Computed values

Within SevenNet-0 (machine-learned potential), Cu2TlSe2O10 (C2/m, #12) (biaxially strained by +3% in the (001) plane) (remark: doubtful: it relaxed to a cell whose proportions differ from the given one's by over 8%) is found to have a cell volume per atom of 17.2 Å³/atom.
Within DFT (PBE), SiSe2 (P63/mmc) is found to have a cell volume per atom of 51.1 Å³/atom. In experiments on SiSe2 (Ibam), the volume is 28.25 Å³/atom (diffraction).
ZnGeN2 (R3m) was studied in revPBE, where its cell volume per atom equals 12.2 Å³/atom. When ZnGeN2 (Pna21) is measured, the volume is 11.40 Å³/atom (diffraction).
Ga2AsSb (P-4m2) (at 2 GPa) was studied in PET-OMAD-S (machine-learned potential), where its cell volume per atom equals 20.1 Å³/atom.